Calculated properties

Sn8Ge7C (F-43m) by GFN1-xTB (tight binding) => volume per atom 25.9 Å³/atom
B6N5P (Cm) by SevenNet-l3i5 (machine-learned potential) => volume per atom 6.7 Å³/atom
FeMn3Ni12 (P4/mmm, No. 123), +3% biaxial strain in the (001) plane by SevenNet-l3i5 (machine-learned potential) => volume per atom 11.4 Å³/atom
Cs2PbSe3 (C2/m, No. 12), at 6 GPa by GGA-PBEsol => volume per atom 30.4 Å³/atom
HgTe2Zn (R3m, No. 160) by LDA => volume per atom 30.3 Å³/atom
sulvanite (Cu3S4V) by GGA-PBE => volume per atom 20.1 Å³/atom [expt.: volume 19.59 Å³/atom (diffraction)]
AgInSSe (R3m, No. 160) by PET-OMat-S (machine-learned potential) => volume per atom 21.7 Å³/atom
Mn (Fmmm, No. 69) by GGA-PBE => volume per atom 11.2 Å³/atom [expt.: Mn (I-43m): volume 12.21 Å³/atom (298 K, diffraction)]
CaGa2 (Imma, No. 74) by WC => volume per atom 20.6 Å³/atom
Mo3S4Se4Ti (Pmm2, No. 25), +2% biaxial strain in the (010) plane by rev-vdW-DF2 => volume per atom 19.9 Å³/atom
MnZnTe2 (R-3m), +2.4% uniaxial strain along [0001] by GGA-PBEsol => volume per atom 22.2 Å³/atom
AlInN2 (P3m1, No. 156), -1.5% uniaxial strain along [0001] by GGA-PBEsol => volume per atom 12.8 Å³/atom
HT-clinoenstatite MgO3Si, +1% uniaxial strain along [001] by rigid-ion Morse (force field) => volume per atom 11.1 Å³/atom [expt.: unstrained MgO3Si (Pbca): volume 10.42 Å³/atom (diffraction)]
SiO2 (P6222) by PET-MAD-S 1.6+D3(BJ) (machine-learned potential) => volume per atom 13.6 Å³/atom [expt.: volume 13.23 Å³/atom (diffraction)]
Al5GaP3Sb3 (Cm, No. 8), +1% uniaxial strain along [010] by LDA => volume per atom 24.3 Å³/atom
O6PbRu2Sr (Imm2, No. 44) by MACE-MPA-0 (machine-learned potential) => volume per atom 12.7 Å³/atom
T2-B2Mo5Si, -1.2% biaxial strain in the (001) plane by MACE-MPA-0 (machine-learned potential) => volume per atom 12.4 Å³/atom [expt.: unstrained B2Mo5Si (I4/mcm): volume 12.46 Å³/atom (diffraction)]
HfO4Sn (Cmmm, No. 65), -1% uniaxial strain along [001] by GGA-PBE => volume per atom 12.6 Å³/atom
O3ScY (C2/m, No. 12) by GGA-PBEsol => volume per atom 13.3 Å³/atom
Al5B2P7 (Imm2, No. 44), +3% biaxial strain in the (001) plane by PET-OMat-S+D3(BJ) (machine-learned potential) => volume per atom 18.0 Å³/atom
δ-AuSn by GGA-PBEsol => volume per atom 22.5 Å³/atom [expt.: volume 22.35 Å³/atom (diffraction)]
AuCs (Pm-3m, No. 221) by GGA-PBEsol => volume per atom 36.2 Å³/atom [expt.: volume 38.71 Å³/atom (diffraction)]
CuNi3 (Pm-3m, No. 221), at 4 GPa by r²SCAN => volume per atom 10.5 Å³/atom
Mg4Se3Te (Cm, No. 8) by GGA-PBEsol => volume per atom 27.8 Å³/atom